| Compound | Symmetry | Theory | Bulk modulus K [GPa] | measured |
|---|---|---|---|---|
| Ag2InAl3 | Fmm2 | MACE-MPA-0 (machine-learned potential) | 66 | - |
| δ-HfN | - | DFT-PBEsol | 293 | bulk modulus 306 GPa (rock salt) |
| In₂S₃ | R3̄m, #166 | PBE+D3(BJ) | 42 | In2S3 (I41/amd): bulk modulus 63 GPa (powder, high-pressure X-ray diffraction) |
| Pr2V2O7 | Fd-3m | PET-OMat-S (machine-learned potential) | 173 | - |